First-principles data

When Sr2OCl2 (space group Cmmm) (at 6 GPa) is calculated with DFT-PBEsol, the calculated direct gap Eg,dir is 3.589 eV. We ran DFT (LDA) on Sn2Ge2Se3Te (space group Pm) and found that its calculated direct gap Eg,dir is 0.466 eV. We ran DFT (LDA) on Al2YLaO6 (space group R32) (-1.6% biaxial strain in the (0001) plane) and found that its calculated direct gap Eg,dir is 4.521 eV. When rock-salt KBr (space group Fm-3m) (at 2 GPa) is calculated with GW (G₀W₀@PBE), the calculated direct gap Eg,dir is 7.253 eV. When KBr (NaCl structure, Fm-3m) at ambient pressure is measured, the band gap is 7.49 eV. When Ca2SrF6 (space group P-3m1) (-2.4% biaxial strain in the (0001) plane) is calculated with DFT-PBEsol, the calculated direct gap Eg,dir is 7.351 eV. When AlGaN2 (space group P3m1) is calculated with HSE06@PBE, the calculated direct gap Eg,dir is 3.651 eV. When Ga3InTeSe3 (space group P3m1) is calculated with PBE0@PBE, the calculated direct gap Eg,dir is 1.664 eV. We ran DFT-r2SCAN on TiSnBa2O6 (space group P4/mmm) (on the lattice of Pb2SnTiO6) and found that its calculated direct gap Eg,dir is 2.567 eV. When a sheet of Cd2ClBr3 is calculated with DFT-PBE, the calculated direct gap Eg,dir is 3.281 eV. We ran HSE03 on AgRbCl2 (space group P-3m1) and found that its calculated direct gap Eg,dir is 3.869 eV. We ran DFT-PBEsol on Ge3Si3N8 (space group P-6) and found that its calculated direct gap Eg,dir is 3.187 eV. When rock-salt RbI (space group Fm-3m) (at 0.5 GPa) is calculated with RPBE, the calculated direct gap Eg,dir is 4.006 eV. As measured, RbI (rocksalt, Fm-3m) at ambient pressure has a band gap of 6.1 eV. When BaHfO2S (space group P4/mmm) (at 3 GPa) is calculated with GW (G₀W₀@PBEsol), the calculated direct gap Eg,dir is 3.646 eV. When AlGa5P4As2 (space group Cm) (-1.5% biaxial strain in the (100) plane) is calculated with HSE06@PBE, the calculated direct gap Eg,dir is 2.166 eV. We ran GW (G₀W₀@PBE) on Al3YN4 (space group Cmmm) (+3% biaxial strain in the (001) plane) and found that its calculated direct gap Eg,dir is 2.700 eV. We ran DFT (LDA) on W2SSe3 (space group P-6m2) and found that its calculated direct gap Eg,dir is 1.044 eV. When TiSi2GeO8 (space group P-1) is calculated with DFT-PBEsol, the calculated direct gap Eg,dir is 1.704 eV. We ran DFT-HSE06 on SiGe7 (space group Amm2) (+2% uniaxial strain along [010]) and found that its calculated direct gap Eg,dir is 0.334 eV. We ran PBE+D3(BJ) on SnZnO2 (space group P4/nmm) and found that its calculated direct gap Eg,dir is 1.472 eV. When CaF2 (space group Fm-3m) (+0.75% uniaxial strain along [110]) is calculated with GW (G₀W₀@PBE), the calculated direct gap Eg,dir is 10.80 eV. In the lab, unstrained CaF2 (Fm-3m) shows a smallest direct gap of 12.1 eV (far-UV reflectance). We ran DFT (LDA) on GeBi3SbTe7 (space group P3m1) and found that its calculated direct gap Eg,dir is 0.297 eV. When In2Cu2SSe3 (space group C2) is calculated with DFT-HSE06, the calculated direct gap Eg,dir is 0.794 eV. In experiments on CuInSe1.5S0.5 (alloy, I-42d), the band gap is 1.1 eV (film, 295 K, optical transmission). We ran DFT-r2SCAN on Zr3HfO8 (space group C222) and found that its calculated direct gap Eg,dir is 4.706 eV. We ran DFT-PBEsol on Mg3Al3InSc2O12 (space group Cm) (+1% biaxial strain in the (001) plane) and found that its calculated direct gap Eg,dir is 3.572 eV.